AcZn₂PAs₄ [No. 121]
functional: DFT (PBEsol)
volume per atom: 22.7 Å³ per atom

LaHgSi [No. 109]
functional: DFT (PBEsol)
volume per atom: 24.0 Å³ per atom

CB₄Cl₆O [No. 160], under 4.5 GPa
functional: rVV10
volume per atom: 17.3 Å³ per atom
experimental value: CB4Cl6O (R3m) at ambient pressure: volume 22.69 Å³/atom (292 K, diffraction)

CsRhSe₂ [No. 166]
functional: vdW-DF3-opt2
volume per atom: 25.2 Å³ per atom

HfNb₂C₂ [No. 71]
functional: PET-MAD-S 1.6 (machine-learned potential)
volume per atom: 13.7 Å³ per atom

Ru₃Ga [No. 139]
functional: DFT (PBEsol)
volume per atom: 13.5 Å³ per atom

Co₄Pd₅ [No. 139]
functional: MACE-MPA-0 (machine-learned potential)
volume per atom: 13.7 Å³ per atom

MgIn2SeS2Te [P1]
functional: DFT (PBEsol)
volume per atom: 28.1 Å³ per atom

LiFeTi₂O₆ [No. 146]
functional: r2SCAN meta-GGA
remark: not the ground state
volume per atom: 10.0 Å³ per atom

VFeCoGa [No. 216], +1.6% equibiaxial strain in (001)
functional: DFT (PBEsol)
volume per atom: 11.5 Å³ per atom

TaPt₂SSe₅ [No. 156], +1.6% equibiaxial strain in (0001)
functional: HSE06+D3(BJ)
volume per atom: 19.9 Å³ per atom

Al5C3N [P63mc], -1% uniaxial strain along [11-20]
functional: vdW-DF3-opt2
volume per atom: 11.4 Å³ per atom
experimental value: unstrained Al5C3N (P63mc): volume 11.22 Å³/atom (diffraction)

YFe₂GeSi [No. 107], +0.75% equibiaxial strain in (001)
functional: MACE-MPA-0 (machine-learned potential)
volume per atom: 15.6 Å³ per atom

V₂Mo₃ [No. 166]
functional: HSE06 hybrid DFT
volume per atom: 14.4 Å³ per atom

NaAlVO₄ [No. 82]
functional: HSEsol
volume per atom: 14.3 Å³ per atom

SnIn₂Se₄ [No. 166]
functional: rVV10
volume per atom: 27.1 Å³ per atom

In₃YSb₂Te₆ [No. 8]
functional: r2SCAN meta-GGA
volume per atom: 34.8 Å³ per atom

ordered Ba₂Zn₀.₅Cd₀.₅ [No. 65], -4.5% equibiaxial strain in (001)
functional: PET-OMat-S (machine-learned potential)
volume per atom: 42.7 Å³ per atom

ordered Ga₀.₅Al₀.₅Sb [No. 156]
functional: DFT (PBEsol)
volume per atom: 28.8 Å³ per atom

CaHg₂ [No. 12]
functional: DFT (PBEsol)
volume per atom: 24.3 Å³ per atom

ordered AgZnInTe₀.₅Se₂.₅ [No. 1]
functional: PET-OMAD-S (machine-learned potential)
volume per atom: 26.5 Å³ per atom

MgRhCuGa [No. 47]
functional: r2SCAN meta-GGA
volume per atom: 13.9 Å³ per atom

YScAg₂S₄ [No. 35]
functional: r2SCAN+rVV10
volume per atom: 20.3 Å³ per atom

TiAuZn₂ [No. 216]
functional: SCAN+rVV10
volume per atom: 14.9 Å³ per atom

PdGa [No. 62]
functional: DFT (PBEsol)
volume per atom: 14.9 Å³ per atom
experimental value: PdGa (P213): volume 14.68 Å³/atom (295 K, diffraction)

ordered ZrSSe₀.₅Te₀.₅ [No. 156]
functional: DFT-LDA
volume per atom: 23.3 Å³ per atom

Cd₄Zn₂Se₅Te [No. 156], under 0.5 GPa
functional: r2SCAN0
volume per atom: 27.3 Å³ per atom

V3GaO6 [R3]
functional: DFT (PBEsol)
volume per atom: 9.8 Å³ per atom

K2NaSb [F-43m]
functional: r2SCAN meta-GGA
volume per atom: 33.1 Å³ per atom

VZn₂Al [No. 12]
functional: PET-OMat-S (machine-learned potential)
volume per atom: 14.1 Å³ per atom

Ca₃Ni₂O₅ [No. 71]
functional: rigid-ion Morse (force field)
remark: doubtful: it relaxed to a cell whose proportions differ from the given one's by over 8%
volume per atom: 12.5 Å³ per atom

Na₃Eu₂BiS₆ [No. 12]
functional: PET-OMat-S (machine-learned potential)
volume per atom: 24.3 Å³ per atom